{"compound": "MgCO3", "space_group": "P321", "system": "-2% uniaxial strain along [0001]", "method": "r²SCAN", "calculated bandgap energy [eV]": 5.63}
{"compound": "AlInBAs3", "space_group": "No. 31", "method": "r²SCAN", "calculated bandgap energy [eV]": 0.68}
{"compound": "Zn3CdSe3Te", "space_group": "No. 25", "system": "+1.2% [010] uniaxial strain", "method": "HISS+SOC", "calculated bandgap energy [eV]": 1.95}
{"compound": "gallium aluminum nitride (GaAlN2)", "space_group": "No. 166", "system": "8 GPa", "method": "LDA", "calculated bandgap energy [eV]": 2.45}
{"compound": "CsCl-type CoSi", "system": "+2.25% shear, axes [001] and [110]", "method": "HSE", "calculated bandgap energy [eV]": 0.00}
{"compound": "InAlCd4Sr2Si2", "space_group": "No. 5", "system": "1 GPa", "method": "GGA-PBEsol", "calculated bandgap energy [eV]": 0.00}
{"compound": "scheelite-type VYO4", "system": "biaxial ε∥ = -3%, (100) plane", "measured": "unstrained VYO4 (zircon, I41/amd): band gap 3.8 eV (single crystal, optical absorption and reflectance)", "method": "r²SCAN", "calculated bandgap energy [eV]": 3.05}
{"compound": "AgCsPo", "space_group": "No. 129", "system": "biaxial ε∥ = +2%, (001) plane", "method": "HSE", "calculated bandgap energy [eV]": 1.05}
{"compound": "AgBSe2", "space_group": "No. 9", "system": "4 GPa", "method": "r²SCAN", "calculated bandgap energy [eV]": 1.45}
{"compound": "sodium scandium osmium hydride (NaScOsH6)", "space_group": "No. 216", "system": "8 GPa", "method": "HSE", "calculated bandgap energy [eV]": 4.21}
{"compound": "α-ZrSi", "space_group": "Pnma", "measured": "band gap 0 eV (B27, metallic, no gap)", "method": "HSE03", "calculated bandgap energy [eV]": 0.00}
{"compound": "Be3CdSTe3", "space_group": "No. 160", "method": "r²SCAN", "calculated bandgap energy [eV]": 2.03}
{"compound": "Ba2CaAu", "space_group": "P4/mmm", "method": "BEEF-vdW", "calculated bandgap energy [eV]": 0.00}
{"compound": "ruthenium palladium nickel silicide (RuPdNi2Si2)", "space_group": "No. 99", "method": "HSE", "calculated bandgap energy [eV]": 0.00}
{"compound": "Sn3S4Se2", "space_group": "No. 12", "method": "LDA", "calculated bandgap energy [eV]": 0.57}
{"compound": "CdCu2SiS4", "space_group": "No. 31", "system": "+1.5% [010] uniaxial strain", "measured": "unstrained CdCu2SiS4 (orthorhombic, Pmn21): band gap 2.45 eV", "method": "GW (G0W0 from r2SCAN)", "remark": "doubtful: the differences between the cells may be largely numerical noise or rounding", "calculated bandgap energy [eV]": 1.91}